| Crystal | Symmetry | System | Functional | Remark | Result | measured |
|---|---|---|---|---|---|---|
| Mn2FeGe | F-43m, #216 | - | PET-OMat-S (machine-learned potential) | - | bulk modulus 213 GPa | - |
| Ta2GaC MAX phase | P63/mmc | Bi substituting for Ga, 1 in 8 | BEEF-vdW | doubtful: it includes the strain energy of another functional's geometry | substitution energy 2.24 eV | - |
| In2Ga4As3Sb3 | P31m, #157 | Pb incorporated on the In sublattice (PbIn), site fraction 1/6 | HISS | doubtful | net spin moment of the cell 0.500 μB; largest spin moment on one atom 0.059 μB | - |
| NbMoSn4 | I4/mcm | Bi substituting for Sn, 1 in 16 | DFT-PBEsol | - | substitution energy 0.40 eV | - |
| ScTiP | P4/nmm, #129 | neutral antisite Ti on the P sublattice (TiP), supercell of 48 atoms | DFT-r2SCAN | - | mean outward shift of the defect site's first shell of neighbours 0.037 Å; largest shift of a host atom 0.077 Å | - |
| ordered LiGaSe0.5Te1.5 | C2, #5 | - | DFT-r2SCAN | doubtful | mean electron effective mass 0.50 electron masses | - |
| Hf2TiSnS8 | P3m1 | neutral H interstitial, 36-atom cell, from the pure elements | DFT-PBEsol | doubtful: it includes the strain energy of another functional's geometry | formation energy 0.59 eV | - |
| RbMg2Hg2As3 | Pmmm | - | DFT-HSE06 | - | volume 26.7 Å³ per atom | - |
| SiO2 | P-1 | - | DFT-r2SCAN | - | lattice constant a 4.859 Å; lattice constant b 7.318 Å; lattice constant c 7.350 Å | - |
| Fr2MoOCl5 | I4mm | - | DFT-r2SCAN | - | formation energy -1.86 eV per atom | - |
| ilmenite-type zinc metatitanate | R-3, #148 | As incorporated on the Ti sublattice (AsTi), site fraction 1/8 | r2SCAN+D3(BJ)-ATM | - | substitution energy 7.48 eV | - |
| PtBiAs | P213, #198 | - | DFT-r2SCAN | doubtful | reflectance at 589 nm 59.29 %; refractive index at 589 nm 4.426; extinction coefficient at 589 nm 3.748 | - |
| Y3Ir2Pd | C2/m, #12 | Pt incorporated on the Pd sublattice (PtPd), site fraction 1/4 | optB88-vdW | - | density of states within about 0.4 eV of the Fermi level 0.455 states/eV per atom | - |
| ordered YSe0.25S1.75 | P1, #1 | - | SevenNet-0+D3(BJ) (machine-learned potential) | - | volume 23.0 Å³ per atom | - |
| CaFeSbO5 | C2/c, #15 | - | DFT-r2SCAN | - | calculated widest gap near the Fermi level 2.183 eV; calculated gap between filled and empty levels 2.183 eV | - |
| Ba2Sr4Te5S | P-1, #2 | - | HSE12s | - | longitudinal speed of sound in a polycrystal 3.661 km/s; transverse speed of sound in a polycrystal 2.131 km/s; elastic Debye temperature 209.7 K | - |
| MoRu2Al | - | film with its surfaces parallel to the (110) planes, about 8 Å thick, with copper in place of the outermost ruthenium | DFT-r2SCAN | - | density of states within about 0.2 eV of the Fermi level 0.614 states/eV per atom | - |
| NaSmSe2(11-20) surface | R-3m, #166 | thickness t = 6.3 Å | DFT-PBEsol | - | surface energy 0.73 J/m² | - |
| LiOsCl6 | C2/m | neutral Cl-on-Li antisite, 32-atom cell, from the pure elements | r2SCAN+rVV10 | - | formation energy 4.77 eV | - |
| BiNO4 | Aem2, #39 | 2D sheet, 2 layers thick | MACE-MPA-0+D3(BJ) (machine-learned potential) | - | cleavage energy 0.03 J/m² | - |
| SnGe11 | P31m, #157 | neutral antisite Sn on the Ge sublattice (SnGe) (site 1 of 5), supercell of 36 atoms | GFN1-xTB (tight binding) | - | calculated gap between filled and empty levels 0.000 eV | - |
| RbK2Bi | P-6m2 | Ba substituting for K (next to 3 Bi and 6 K), 1 in 12 | DFT-r2SCAN | - | lattice constant a 6.227 Å; lattice constant c 11.36 Å; mean distance from the doped site to its 9 nearest neighbours 3.954 Å; change in volume per atom 0.863 % | - |
| CrPd3 | Fmmm, #69 | neutral missing Pd atom (VPd) (site 1 of 3), supercell of 32 atoms | DFT-PBEsol | - | density of states within about 0.4 eV of the Fermi level 1.110 states/eV per atom; net spin moment of the cell 0.039 μB; largest spin moment on one atom 3.044 μB | - |
| millerite (nickel sulphide) | - | (11-20) face, thickness t = 4.7 Å | DFT-r2SCAN | - | calculated band gap 0.00 eV | bulk NiS (hexagonal NiAs-type, low-temperature phase, P63/mmc): band gap = 0.15 eV (single crystal, optical reflectivity) |
| Fe2Ni5(100) surface | C2/c, #15 | thickness t = 10.9 Å | r2SCAN+rVV10 | - | net magnetic moment 1.40 μB per atom | - |
| KZnP(11-20) surface | P-6m2, #187 | thickness t = 6.0 Å | r2SCAN+rVV10 | - | surface energy 0.73 J/m² | - |
| MnNi3(0001) surface | R-3m, #166 | thickness t = 4.0 Å | PET-OMat-S (machine-learned potential) | - | surface energy 1.96 J/m² | - |
| SrNi4P2 | Cmmm, #65 | - | DFT-r2SCAN | - | lattice constant a 3.886 Å; lattice constant b 13.84 Å; lattice constant c 3.885 Å; density 6.109 g/cm³; mean distance to the nearest neighbour 2.323 Å; shortest distance between two atoms 2.169 Å | - |
| Ti6RuCu5 | P4mm | neutral Cu vacancy (site 3 of 5), 48-atom cell | DFT-PBEsol | - | density of states within about 0.4 eV of the Fermi level 0.725 states/eV per atom | - |
| SiGe2N4 | P21/m, #11 | Ga incorporated on the Ge sublattice (GaGe) (site 2 of 2), site fraction 1/8 | DFT (LDA) | doubtful: the moment doesn't fit the electron count, so bands are partly filled on this k-mesh | calculated widest gap near the Fermi level 2.840 eV; calculated gap between filled and empty levels 0.000 eV | - |
| La3PtTe2 | - | film with its surfaces parallel to the (100) planes, thickness: approx. 9 Å, indexing: ordered cell | HISS | doubtful: this k-mesh is coarse for a metal | work function 2.99 eV | - |
| Sc4Mo4B3C3 | P-1, #2 | - | PET-OMAD-S (machine-learned potential) | - | bulk modulus 143 GPa | - |